DFT results

epsilon-iron monosilicide, under uniaxial strain of +3% in the [110] direction / r2SCAN / ΔE vs. the undeformed cell 11.53 meV/atom / uniaxial stress (tension positive) 11.37 GPa
Fe3PtNi2 (space group P3m1) / PBEsol / ΔHf 0.1 eV per atom
TaW₇ (space group C2/m), under uniaxial strain of +1.6% in the [100] direction / EAM (force field) / ΔE vs. the undeformed cell 4.600 meV/atom / uniaxial stress (tension positive) 5.649 GPa
AuAs₃O₆ (space group P2/m) / PBEsol / lowest zone-centre optic mode frequency (negative when imaginary) -171.9 1/cm
Co₂NiAg₃ (space group P3m1), (0001) biaxial strain, ε = -1% / OFR2 / computed band gap 0.0 eV
N (space group P63/mmc), +1% biaxial strain in the (0001) plane / HSE06+D3 / computed band gap 9.3 eV; vs experiment: N2 (Pa-3): optical gap 8.5 eV (film, 6 K, VUV absorption)
RhPd₃Cu₄ (space group I4/mmm) / PBEsol (remark: without LO-TO splitting) / highest-frequency Γ mode without LO–TO splitting 233 1/cm
Ge3N (space group Cmmm) / r2SCAN+rVV10 / average volume per atom 35 Å3/atom
TaNb₂MoC₄ (space group Cm) / HSE06 / average volume per atom 11 Å3/atom
MgZrPd (space group P6̄2m) / r2SCAN / elastic constant C33 116.6 GPa / elastic constant C44 45.30 GPa / Poisson's ratio from the Hill-averaged bulk and shear moduli 0.388 / polycrystalline P-wave velocity 4.713 km s⁻¹ / isotropic aggregate VS 2.018 km s⁻¹ / Debye temperature from elastic constants 254.6 K
Hf₆HgBi₂ (space group P6̄2m) / SevenNet-l3i5 (machine-learned potential) (remark: doubtful: it relaxed to a cell whose proportions differ from the given one's by over 8%) / bulk modulus B0 115 GPa
NaCu₂LaP₂ (space group P3̄m1) / BLYP / density of states N(E) averaged over approximately EF ± 0.2 eV 0.116 states/eV per atom
Ge₅C (space group Fmmm), at the lattice parameters of Si₅C / r2SCAN / mean NN distance 2.128 angstrom / mean first-shell distance ⟨R⟩ for the Ge site 2.285 angstrom
Sr₃SiN₃ (space group R3̄) / r2SCAN (remark: doubtful: the gap is so narrow that the bands may be inverted) / harmonic mean of the directional hole effective masses 0.577 m_e
Cr2Ga (space group I4/mcm) / HSE06 / computed band gap 0.0 eV
PbSnSe₂ (space group Amm2) / LDA (remark: doubtful: the gap is so narrow that the bands may be inverted) / electron band mass 0.17 m_e
Al₂STe₂ (space group C2/m) / r2SCAN+D3(BJ) / average volume per atom 30 Å3/atom
Cs2RuI6 (space group Fm-3m) / MS2 / computed band gap 0.0 eV
Co₅Ni (space group Cmmm), under uniaxial strain of +1.6% in the [100] direction / LDA / magnetization M 1.4 μB/atom
BaPbHf₂O₆ (space group Pmm2), shear strain of +6.75% between the [001] and [010] directions / GW (G0W0 from PBE) / computed band gap 4.4 eV
Hf₄Ru₅Ga (space group P4/mmm) / PBEsol / average volume per atom 16 Å3/atom
C₆H₆N₂O₄S (space group Cc), shear strain of +1.5% between the [001] and [010] directions / r2SCAN+D3(BJ) / ΔE vs. the undeformed cell 0.024 meV/atom / shear stress σs 0.038 GPa
MgHg₂Zn₃Te₆ (space group P3m1) / HSE06 / cell length a 4.472 angstrom / unit cell dimension c 22.09 angstrom / ρ 6.023 g/cm^3 / mean NN distance 2.714 angstrom / minimum distance from Hg to its nearest neighbors 2.799 angstrom / maximum distance from Hg to its first-shell neighbors 2.822 angstrom
Na₃CaYSe₄ (space group P4̄3m) / PBEsol / lowest zone-centre optic mode frequency (negative when imaginary) 40.83 1/cm / mean high-frequency relative permittivity 4.386 / mean long-wavelength refractive index 2.094 / birefringence (ne − no) 0.000
MgLa2CoO6 (space group R-3), +1.6% uniaxial strain along [0001], other dimensions held / PBEsol / computed band gap 0.0 eV
C₂₅H₂₃NSe (space group C2) / r2SCAN+D3(BJ) (remark: doubtful) / electron band mass 2.64 m_e
aluminum monoxide (space group P4₁2₁2), at the lattice parameters of GaO / DSH / computed direct band gap 5.197 eV
SiSb4Se7 (space group P-3m1) / rVV10 / lowest zone-centre optic mode frequency (negative when imaginary) -68.71 1/cm
CaSr₃Pd (space group I4mm) / HSE06 / average volume per atom 45 Å3/atom
Rh2B3 (space group P63/mmc) / LDA / density of states N(E) averaged over approximately EF ± 0.2 eV 0.426 states/eV per atom
Hf₂PdNi₃Al₂ (space group P3m1) / PBEsol / average volume per atom 15 Å3/atom
Sc₅IrIn₄ (space group P4/mmm) / r2SCAN / R at 589 nm 50.99 % / optical constant n at 589 nm 3.240 / optical constant k at λ = 589 nm 2.910 / optical constant n at 193 nm 0.836 / optical constant k at λ = 193 nm 2.423